DFT results

crystal  space group  system  functional  cell volume per atom [Å3/atom]  expt.
Zn4Cd6SeSTe8  #1  (001) in-plane biaxial strain of -0.5%  MACE-MPA-0 (machine-learned potential)  31.8  -
K2MgH4  #139  -  SevenNet-0 (machine-learned potential)  16.0  volume 15.82 Å³/atom (diffraction)
Hf2VPt  #123  -  rSCAN  17.5  -
TiRh3  Pm-3m  -  DFT-LDA  13.5  volume 13.96 Å³/atom (diffraction)
Mg2Al2Se5  #164  -  rev-vdW-DF2  23.4  -
YAg2Ga2  I4/mmm  -  HSE06 hybrid DFT  20.2  -
alpha-quartz GeO2  -  +0.75% strain applied along the [1-100] axis  GGA-PBEsol  13.7  unstrained GeO2 (P3121): volume 13.54 Å³/atom (298 K, diffraction)
Ti2Nb2CrN5  #160  -  MACE-MPA-0 (machine-learned potential)  9.9  -
Rh4AuMg3  #141  at 2.5 GPa  PET-OMAD-S (machine-learned potential)  14.5  -
WMo2  #2  at 5 GPa  EAM (force field)  15.5  -
IrAgPtNiAl4  Pmmm  -  HSE06 hybrid DFT  14.0  -
TaIr  #51  -  GGA-PBEsol  15.6  volume 15.47 Å³/atom (diffraction)
Ti2WFe3  P4/mmm  -  BEEF-vdW  13.2  -
FeCo3B2  #42  -  GGA-PBEsol  8.5  -
Bi2InO4F  #12  (001) in-plane biaxial strain of +0.8%  r2SCAN meta-GGA  14.2  -
GaIn2N3  Imm2  -  GGA-PBEsol  14.0  -
NbAl6  #12  -1.6% strain applied along the [001] axis  GGA-PBEsol  16.3  -
C18H12N2Te2  #5  -  rVV10  11.3  -
C7H3F2N  P21/m  -  rVV10  11.3  volume 11.80 Å³/atom (172 K, diffraction)
t-HfO2  -  -  PET-OMat-S (machine-learned potential)  11.2  HfO2 (P21/c): volume 11.53 Å³/atom (diffraction)
C8O4Se2  #58  -  r2SCAN+D3(BJ)  14.8  volume 15.39 Å³/atom (diffraction)
LaScOSe2  #129  -  vdW-DF2  24.3  -
Pb2Sn2SeS3  #65  -0.5% strain applied along the [001] axis  r2SCAN+rVV10+SOC  25.7  -
ZrPt5Co2  I4/mmm  spins alternating (100) planes  r2SCAN meta-GGA  15.0  -
Pb3Sn3Se4Te2  C2/m  -  GGA-PBEsol  29.0  -
Mg2Ge3  #58  -  r2SCAN meta-GGA  20.6  -
In2SiSTe2  P3m1  -  optPBE-vdW  27.8  -
Zr6CSb  #148  -  MACE-MPA-0 (machine-learned potential)  20.5  -
V2Mn  #164  -  PET-OMat-S (machine-learned potential)  12.3  -
orthorhombic KCNS  -  -  DFT-LDA  18.6  volume 20.93 Å³/atom (diffraction)
Cu4InAl  #12  -  r2SCAN meta-GGA  13.5  -
RuW3C2N2  P3m1  -  r2SCAN meta-GGA  10.4  -